{"compound": "NaMnO2 (sodium manganese(III) oxide)", "space_group": "Cm, #8", "measured": "NaMnO2 (C2/m): volume 10.70 Å³/atom (diffraction)", "method": "r2SCAN+U", "atomic volume [Å3/atom]": 10.9}
{"compound": "Ba2FeCl6", "space_group": "Fm-3m", "method": "GGA-PBE", "atomic volume [Å3/atom]": 25.9}
{"compound": "K2HfS3", "space_group": "P63/mcm", "method": "r²SCAN", "D_calc [g cm⁻³]": 3.91, "energy of cohesion [eV atom⁻¹]": 4.54}
{"compound": "CaC2O5", "space_group": "Cc, #9", "method": "r²SCAN", "D_calc [g cm⁻³]": 2.69, "energy of cohesion [eV atom⁻¹]": 5.90}
{"compound": "Ba(IO3)2 (barium iodate)", "space_group": "C2/c, #15", "method": "r²SCAN", "magnetic moment [μB per atom]": 0.00}
{"compound": "CsMgFeTe3", "space_group": "Cmcm", "method": "r2SCAN+rVV10", "heat of formation [eV atom⁻¹]": -0.74}
{"compound": "Na3AgS2", "space_group": "Ibam, #72", "method": "r2SCANh", "calculated minimum direct band gap [eV]": 3.57, "D_calc [g cm⁻³]": 2.89, "ΔE vs. competing phases [meV atom⁻¹]": -17}
{"compound": "Li6BN3", "space_group": "R-3m, #166", "method": "HSE", "magnetic moment [μB per atom]": 0.00}
{"compound": "BaMn2Bi2", "space_group": "Pnma, #62", "method": "r2SCAN+rVV10", "heat of formation [eV atom⁻¹]": -0.49}
{"compound": "Cs2O", "space_group": "P42/nmc", "measured": "Cs2O (R-3m): volume 33.10 Å³/atom (diffraction)", "method": "GGA-PBE", "atomic volume [Å3/atom]": 33.9}
{"compound": "Li2OsVO6", "space_group": "Pnn2, #34", "method": "r2SCAN+U", "magnetic moment [μB per atom]": 0.00}
{"compound": "L12 HfIr3", "measured": "volume 15.23 Å³/atom (diffraction)", "method": "r²SCAN", "atomic volume [Å3/atom]": 15.3}
{"compound": "AgAuBr2", "space_group": "C2/m, #12", "method": "r2SCAN+rVV10", "D_calc [g cm⁻³]": 7.14, "ΔE vs. competing phases [meV atom⁻¹]": 60, "energy of cohesion [eV atom⁻¹]": 2.72}
{"compound": "RbTiTaO5", "space_group": "P21/m, #11", "method": "r²SCAN", "magnetic moment [μB per atom]": 0.00}
{"compound": "Ni2ZrSn", "space_group": "Fm-3m, #225", "measured": "density 8.82 g/cm³ (MnCu2Al type (Heusler), X-ray density, X-ray powder diffraction)", "method": "r²SCAN", "D_calc [g cm⁻³]": 8.85, "ΔE vs. competing phases [meV atom⁻¹]": 76, "energy of cohesion [eV atom⁻¹]": 5.06, "electronic density of states at the Fermi level N(EF) [per eV per atom]": 0.51}
{"compound": "CuCrO4", "space_group": "Cmcm", "method": "r²SCAN", "maximum on-site magnetic moment [μ_B]": 0.68, "μ_0M_s [T]": 0.00, "ferromagnetic stabilization energy relative to the lowest competing magnetic order [meV per magnetic atom]": -6}
{"compound": "CsMnP", "space_group": "P4/nmm, #129", "method": "GGA-PBE", "calculated E_gap [eV]": 0.00}
{"compound": "Cs4NaGdTe4", "space_group": "I-4, #82", "method": "GGA-PBE", "magnetic moment [μB per atom]": 0.70}
{"compound": "HgAs", "space_group": "Pbca", "method": "r²SCAN", "D_calc [g cm⁻³]": 8.66, "ΔE vs. competing phases [meV atom⁻¹]": 46, "energy of cohesion [eV atom⁻¹]": 1.62}
{"compound": "K2NaGaAs2", "space_group": "Ibam, #72", "method": "r²SCAN", "calculated minimum direct band gap [eV]": 1.41}
{"compound": "Cs2KAs", "space_group": "P63/mmc, #194", "method": "HSE", "HSE06 bulk modulus [GPa]": 12, "elastic shear modulus μ at the HSE06 level [GPa]": 6, "HSE06 Young's modulus [GPa]": 15}
{"compound": "CsPbBr3 (caesium lead bromide)", "space_group": "C2/m, #12", "measured": "CsPbBr3 (Pnma): volume 39.83 Å³/atom (diffraction)", "method": "HSEsol", "atomic volume [Å3/atom]": 40.5}
{"compound": "half-Heusler TiPtSn", "space_group": "F-43m, #216", "method": "r²SCAN", "modulus of rigidity (G) [GPa]": 63, "elastic modulus (E) [GPa]": 166}
{"compound": "ScVRe", "space_group": "Imma, #74", "method": "r²SCAN", "magnetic moment [μB per atom]": 0.00}
{"compound": "NaMnSeS", "space_group": "Pmmn", "method": "r²SCAN", "calculated minimum direct band gap [eV]": 0.43}
{"compound": "Fe2VO5", "space_group": "Cc", "method": "r2SCAN+U", "atomic volume [Å3/atom]": 10.3}
{"compound": "NbOs", "space_group": "Pm-3m, #221", "method": "GGA-PBE", "D_calc [g cm⁻³]": 14.52, "energy of cohesion [eV atom⁻¹]": 7.81, "electronic density of states at the Fermi level N(EF) [per eV per atom]": 1.14}
{"compound": "CsAgCdO2", "space_group": "P2/c, #13", "method": "r2SCAN+rVV10", "modulus of rigidity (G) [GPa]": 14, "elastic modulus (E) [GPa]": 37}
{"compound": "Zr2SnS6", "space_group": "P-31m, #162", "method": "r2SCAN+rVV10", "magnetic moment [μB per atom]": 0.00}
{"compound": "LuVO3", "space_group": "Pnma", "measured": "ordered moment 1.18 μB (distorted perovskite, for V, 4.2 K, neutron diffraction)", "method": "r2SCAN+U", "maximum on-site magnetic moment [μ_B]": 1.52, "μ_0M_s [T]": 0.43, "ferromagnetic stabilization energy relative to the lowest competing magnetic order [meV per magnetic atom]": 3}
{"compound": "cubic GaV4S8", "measured": "saturation moment per atom 0.062 μB", "method": "GGA-PBE", "magnetic moment [μB per atom]": 0.38}
{"compound": "LiBF4 (lithium borofluoride)", "space_group": "I-4, #82", "method": "r²SCAN", "elastic modulus (E) [GPa]": 7}